monoclinic O3Y2(100) slab, 4.5 Å film by PBEsol -> surface energy per unit area 1.3 J/m²; vs measured: O3Y2 (monoclinic, C2/m): mean surface energy = 2.78 J/m² (surface enthalpy)
Mo2NbS8W (P3m1), neutral Va_Mo center (site 1 of 2), 36-atom cell by LDA -> electronic density of states near the Fermi level (within about 0.4 eV) 0.415 states/eV per atom
AlGa2N3 (P3m1) by rSCAN -> calculated widest DOS gap near the Fermi level EF 2.838 eV, calculated HOMO-LUMO energy gap ΔEHL 2.838 eV; vs measured: AlGa2N3 (alloy, P63mc): band gap = 4.09 eV (film, photoluminescence peak)
MoSi6W2(100) slab (C2/m), 17.8 Å film by PBE -> mean distance to the closest neighbouring atom 2.543 Å, slab thickness between the outermost nuclei 17.29 Å, minimum interatomic distance 2.357 Å
CdO6Sn2Zn (R3), In_Sn center (site 1 of 2), 1 in 8 by PBE -> net spin magnetisation per cell 0.998 μB, maximum local spin moment 0.073 μB
Ga2NP (Pmn21) by MACE-MPA-0+D3(BJ) (machine-learned potential) -> mean atomic volume 15 A^3/atom
NbMoPd2Si2 (Pmn21) by vdW-DF-C09 -> calculated E_gap 0.0 eV
HfSSe, neutral Va_S center in a sheet, under +2.4% of biaxial strain in its plane, 36-atom cell by PBE (remark: doubtful) -> work function 4.7 eV
BiNaS2 (R-3m) by CHGNet 0.3.0 (machine-learned potential) -> mean atomic volume 24 A^3/atom
S3Sb4Te3 (C2/m), free-standing 2D crystal, 2 layers by PBE+D3(BJ) -> ionisation energy 5.0 eV
CsRbS3 (Cmc21) by SevenNet-l3i5 (machine-learned potential) -> Hill shear modulus 4.92 GPa, E_Hill 12.81 GPa, VRH Poisson's ratio 0.301, isotropic aggregate VP 2.389 km s⁻¹, transverse sound velocity vt of the polycrystalline aggregate 1.275 km s⁻¹, elastic Debye temperature θD 130.3 K
AlAs4GaIn2 (R3m), Si_Ga center, 1 in 4 by SevenNet-0 (machine-learned potential) -> substitutional energy 0.7 eV
GaAl3PAs3 (Cm) by HSE06@PBE -> calculated lowest direct band-gap energy E_dir 2.150 eV
BiGe2SbTe5 (R3m), As_Te center (site 4 of 5), 20% As by rev-vdW-DF2 -> cell length a 4.159 Å, c-axis length 53.04 Å, average bond length at the dopant site (3 nearest neighbors) 2.783 Å, change in cell volume per atom -5.921 %
CoCuGa3 (P3m1), Ir_Co center, 1 in 6 by LDA -> electronic density of states near the Fermi level (within about 0.4 eV) 0.329 states/eV per atom
wurtzite InP, neutral P_In center, 36-atom cell by PBEsol -> average nearest-neighbor outward relaxation at the defect site -0.157 Å, largest displacement of a host atom 0.227 Å
ε-FeSi-type NiSi, neutral N_i center, 32-atom cell, Ni-rich by PBEsol -> defect formation enthalpy ΔHf 1.4 eV
FeCoB2 (P21/m), (010) surface, 6.0 Å film by PBE -> mean distance to the closest neighbouring atom 1.924 Å, slab thickness between the outermost nuclei 4.431 Å, minimum interatomic distance 1.774 Å
molybdite (MoO3), free-standing 2D crystal, 1 layer by rev-vdW-DF2 -> mean distance to the closest neighbouring atom 1.769 Å, vertical distance between the top and bottom atoms 6.321 Å, cell length a 3.688 Å, unit-cell parameter b 3.876 Å
Mo2Se3Te (Pmn21), neutral Te_Se center (site 2 of 3), 24-atom cell by PBE+D3(BJ) -> average nearest-neighbor outward relaxation at the defect site 0.045 Å, largest displacement of a host atom 0.074 Å
AlGaSb2(11-20) slab (R3m), 8.7 Å film by PBEsol -> ionisation energy 4.7 eV
GeO4Si(110) slab (C2221), 15.0 Å film by PBEsol -> ionisation energy 8.3 eV
rutile ZnF2 (P42/mnm), (110) surface, 13.3 Å film by PBEsol -> conduction band minimum below the vacuum level 5.2 eV
AuCuSn2(11-20) slab (P-3m1), 8.6 Å film by PET-OMAD-S (machine-learned potential) -> surface energy per unit area 0.9 J/m²